First-principles data

ordered RuGe₀.₇₅Si₀.₂₅ [R3, #146], -2% biaxial strain in the (0001) plane | PET-OMat-S+D3(BJ) (machine-learned potential) | V/N 13.4 A^3/atom
CdZn₂S₃ [P3m1, #156], -3.6% uniaxial strain along [1-100] | Stillinger-Weber (force field) | energy relative to the unstrained structure 8.077 meV per atom | uniaxial stress σ (positive in tension) -3.108 GPa
PbCaTa₂O₆ [P4/mmm, #123], at 8 GPa | HSEsol | calculated electronic band gap 0.00 eV
Ta₃W₂Ru₅ [P2/m, #10], -1% biaxial strain in the (001) plane | DFT (PBE) | longest Ru bond length in the first coordination shell 3.182 Å | strain along the (001) plane normal 1.104 %
NbNiAl₂ [I4̄m2, #119], -1.5% biaxial strain in the (001) plane | DFT (PBE) | lowest zone-centre optic mode frequency (negative when imaginary) 133.0 cm⁻¹
LaYSc₂O₆ [P3̄m1, #164], -1.5% biaxial strain in the (0001) plane | r2SCAN meta-GGA | strain along the (0001) plane normal 1.523 %
ordered AlP₀.₃₇₅As₀.₆₂₅ [Pm, #6], -3.6% uniaxial strain along [001], other dimensions held | HSE06@PBE | calculated E_g (direct) 1.838 eV
Hf2Ru2AsP [P-6] | DFT-LDA | V/N 15.0 A^3/atom
3R-WS2 [R3m] | DFT-LDA | V/N 17.0 A^3/atom; vs experiment: volume = 17.74 Å³/atom (diffraction)
WGeSi [C2/m, #12], +2.4% biaxial strain in the (010) plane | r2SCAN meta-GGA | longest Ge bond length in the first coordination shell 2.871 Å | strain along the (010) plane normal -1.181 %
ordered Cd₀.₂Zn₀.₈S [I4̄m2, #119] | mBJ | effective mass of electrons 0.28 m₀
In₃P₂Sb [C222₁, #20] | PBE+D3(BJ) (remark: doubtful: it includes the strain energy of another functional's geometry) | relative energy vs. I4̄m2 ordering -9.949 meV per atom
PtNiSi2 [Cc] | DFT (PBE) | V/N 13.9 A^3/atom
Sr2HfRuO6 [P4/mmm] | SevenNet-l3i5 (machine-learned potential) | bulk modulus K 165 GPa
ordered CsAl₀.₅Ga₀.₅S₂ [C2, #5], +2.4% biaxial strain in the (001) plane | r2SCAN meta-GGA | longest Al bond length in the first coordination shell 2.261 Å | strain along the (001) plane normal -0.854 %
hcp Zn | LDA (VWN) | ρ_0λ within the basal plane 10.41 10⁻¹⁶ Ω m² | out-of-plane (c-axis) ρλ product 7.370 10⁻¹⁶ Ω m²